First-principles data

[vdW-DF3-opt2] β-Na2S2: ΔHf = -0.90 eV atom⁻¹; vs measured: formation enthalpy = -398 kJ/mol (powder, 298.15 K, experimental value quoted from the National Bureau of Standards tables)
[vdW-DF-cx] Gd2O3 (Ia-3): ΔHf = -3.60 eV atom⁻¹; vs measured: formation enthalpy = -1819.6 kJ/mol (298.15 K)
[optB88-vdW] ErAu (#221): ΔHf = -0.96 eV atom⁻¹
[PBE+U] marcasite CrSb2 (remark: in its own antiferromagnetic order): magnetic moment per atom = 0.00 μB/atom; vs measured: CrSb2 (I4/mcm): saturation moment per atom = 0.4 μB (saturation moment)
[PBE] Cr2O3 (#167) (remark: the highest of several in any direction): longitudinal optical phonon frequency at the Γ point = 643 cm⁻¹
[r²SCAN] brannerite-type MgV2O6 (#12): lattice parameter along the a axis = 9.324 Å, lattice parameter b = 3.437 Å, c = 6.777 Å, β angle = 111.66 deg; vs measured: a = 9.28, b = 3.501, c = 6.731 Å (powder, X-ray diffraction, on the paper's own axes)
[r²SCAN, corrected for spin-orbit coupling] orthorhombic K3SbS4: ΔHf = -1.07 eV atom⁻¹
[PBE0] Tl6SI4 (#128): ΔHf = -0.67 eV atom⁻¹; vs measured: formation enthalpy = -595 kJ/mol (at 298 K, by electromotive force measurements)